Simulation summary

With PET-MAD-S 1.6 (machine-learned potential), we obtain for Cd3 S2 Te1 (space group P-3m1) (remark: without LO-TO splitting) a top zone-centre optical mode of 256 cm^-1. Calculations on Bi1 O6 Pb2 Ta1 (space group R-3) (uniaxial strain ∥ [11-20]: -1%) with PBE yield a mean transverse strain ε_trans of 0.376 %. Calculations on Mo with RPBE yield a N(E) within ~0.2 eV of EF of 0.635 states/eV per atom, a Fermi-surface average of vF of 7.679 10⁵ m/s, a direction-averaged Drude plasma frequency of 8.364 eV and a bulk resistivity × MFP, directional mean of 6.219 10⁻¹⁶ Ω m². Experiment gives it a plasma energy of 7.5 eV. Experiment gives Mo (Im-3m) a product of resistivity and mean free path of 6.2 10⁻¹⁶ Ω m² (film, 295 K, by Fuchs' model, Fuchs-Sondheimer fit of resistivity against thickness). Calculations on NaSr2AsCl2 (space group P-6m2) with HSE06 yield a calculated band gap of 0.8 eV. With LAK, we obtain for half-Heusler LaPtBi (space group F-43m) a frequency of the lowest Γ-point optical mode (negative values denote imaginary frequencies) of 64.29 cm^-1. With PBEsol, we obtain for FeCo7 (space group P-6m2) (+0.8% biaxial strain in the (0001) plane) a lattice strain Δd/d0 of the (0001) planes of -0.497 %. With PBEsol, we obtain for NaSb (space group P4/mmm) (+2% biaxial strain in the (001) plane) a cell parameter a of 3.302 Å, a lattice parameter c of 4.772 Å, a ρ_calc of 4.619 g/cm^3, an average nearest-neighbor distance ⟨dNN⟩ of 3.302 Å, a smallest first-neighbour distance of antimony of 3.302 Å and a maximum distance from Sb to its first-shell neighbors of 3.338 Å. In the lab, unstrained NaSb (monoclinic, P21/c) shows a density of 4.03 g/cm³ (calculated from crystal structure). Calculations on C1 Ge4 Si5 (space group I-4m2) (biaxially strained by +1% in the (001) plane) with PBE yield a N(E) within ~0.2 eV of EF of 0.068 states/eV per atom, an E_strain of 1.874 meV/atom and an average in-plane stress (tensile positive) of 1.592 GPa.